LDA predicts that a 2D slab of FeSe in P4/nmm (1-layer-thick film) (remark: doubtful) has a work function φ of 4.58 eV. As measured, FeSe (P4/nmm) has a work function of 5.05 eV (on the (001) face, by laser photoemission, on a cleaved crystal).
PBE predicts that neutral Li(i) in CuAu-I ordered In0.5Ga0.5As (pure-element reservoirs, 32-atom supercell) (remark: doubtful: it includes the strain energy of another functional's geometry) has a ΔEf of 0.10 eV.
PBE predicts that the (110) facet of AlNiPdMn in P4mm (slab thickness = 6.3 Å) has a surface formation energy of 1.40 J m⁻².
PBEsol gives neutral v(N) (next to 3 Sc and 3 Y) in Sc3Y2N5 in C2/m (pure-element reservoirs, 30-atom supercell) a ΔEf of 3.41 eV.